{"formula": "niobium(II) sulfide", "sg": "P-6m2", "case": "+2% (10-10) biaxial strain", "xc": "HSEsol", "volume per atom [A^3/atom]": 15.3, "measured": "unstrained NbS (P-6m2): volume = 15.55 Å³/atom (diffraction)"}
{"formula": "ordered AgIn0.5Ga0.5Se2", "sg": "P-3m1", "xc": "r²SCAN+D4", "volume per atom [A^3/atom]": 25.4}
{"formula": "Sr2Ag2PtO2Se2", "sg": "I4/mmm", "xc": "HSE06", "volume per atom [A^3/atom]": 19.2}
{"formula": "ordered Cd0.75Hg0.25S0.75Se0.25", "sg": "P4/mmm", "xc": "PET-MAD-S 1.6 (machine-learned potential)", "volume per atom [A^3/atom]": 21.1}
{"formula": "C34H28N4", "sg": "C2/m", "case": "at 6 GPa", "xc": "BEEF-vdW", "volume per atom [A^3/atom]": 8.1, "measured": "C34H28N4 (C2/m) at ambient pressure: volume = 10.25 Å³/atom (296 K, diffraction)"}
{"formula": "CeRhIn", "sg": "P-62m", "xc": "r²SCAN", "volume per atom [A^3/atom]": 21.8}
{"formula": "BaZrPbO5", "sg": "C2/c", "case": "+1% (100) biaxial strain", "xc": "r²SCAN", "volume per atom [A^3/atom]": 17.0}
{"formula": "Ba2IrO4", "sg": "I4/mmm", "xc": "rev-vdW-DF2", "volume per atom [A^3/atom]": 15.7}